Crystal, Space group, System, Method, Remark, Result, experimental value
In5GaAsP3Sb2, No. 1, -, MACE-MPA-0+D3(BJ) (machine-learned potential), -, bulk modulus 59 GPa, -
orthorhombic perovskite bismuth indate, No. 33, +1% biaxial strain in the (010) plane, PET-OMat-S (machine-learned potential), -, volume 14.8 Å³ per atom, unstrained BiInO3 (Pna21): volume 13.99 Å³/atom (diffraction)
RuCu2, No. 63, -, DFT (PBEsol), -, phonon-limited resistivity at 300 K 22.6 μΩ cm, -
ScAuGe, No. 186, +0.5% uniaxial strain along [11-20], DFT (PBEsol), -, mean transverse strain -0.176 %, -
Sr2RuGa, No. 160, at 4.5 GPa, DFT (PBEsol), -, computed band gap 0.00 eV, -
NbWB2, No. 26, -, hybrid DFT (HSE06), -, formation energy -0.67 eV per atom, -
ordered AlP0.2Sb0.8, No. 82, -, LAK, -, computed smallest direct gap 2.114 eV, -
Cs2AuAs, Cmcm, -, RS-DDH, -, computed band gap 1.71 eV, -
LaNaOSe, No. 129, -, DFT-LDA, -, computed band gap 2.79 eV, -
TaTi2SiC4, No. 156, at 4.5 GPa, DFT (r2SCAN), without LO-TO splitting, highest zone-center phonon 766 cm⁻¹, -
AgSnF6, No. 2, +3% biaxial strain in the (001) plane, DFT (r2SCAN), doubtful: two programs disagree under PBEsol, volume 15.2 Å³ per atom, unstrained AgSnF6 (P-1): volume 14.73 Å³/atom (diffraction)
ScO2, Immm, -, PET-MAD-S 1.6 (machine-learned potential), -, volume 10.9 Å³ per atom, -
ordered In0.5Ga0.5P0.5Sb0.5, No. 25, -, DFT (r2SCAN), -, lowest optical phonon at the zone centre (negative if imaginary) 32.45 cm⁻¹, -
Au2Ni3Sn2, No. 166, -, r2SCAN+rVV10, -, volume 15.5 Å³ per atom, -
NbCr2C2, No. 166, +1.5% uniaxial strain along [1-100], DFT (PBEsol), -, computed band gap 0.00 eV, -
Hf4RuAl, No. 97, -, AM05, -, density of states within about 0.2 eV of the Fermi level 0.984 states/eV per atom, -
ZnTlAsSe, No. 160, -, DFT (r2SCAN), -, volume 26.9 Å³ per atom, -
CaSnS3, No. 62, -, DFT (r2SCAN), -, computed band gap 1.11 eV, "CaSnS3 (orthorhombic, Pnma): band gap 1.72 eV (film)"
Li3Pb, Fm-3m, at 3 GPa, AM05, -, lowest optical phonon at the zone centre (negative if imaginary) 236.6 cm⁻¹, -
Sr2CuO3, Immm, +2% biaxial strain in the (010) plane, hybrid DFT (HSE06), -, computed band gap 0.00 eV, "unstrained Sr2CuO3 (single-chain cuprate, Immm): band gap 1.5 eV"
Ca2ZnAuN, No. 123, -, hybrid DFT (HSE06), -, bulk modulus 65 GPa, -
Sn4PbGeSi2, No. 82, -, GFN1-xTB (tight binding), -, volume 30.1 Å³ per atom, -
In2Ga4As3Sb3, No. 156, -, r2SCAN+SOC, -, volume 27.7 Å³ per atom, -
Zr6PtAg, No. 200, -, HISS, -, computed band gap 0.00 eV, -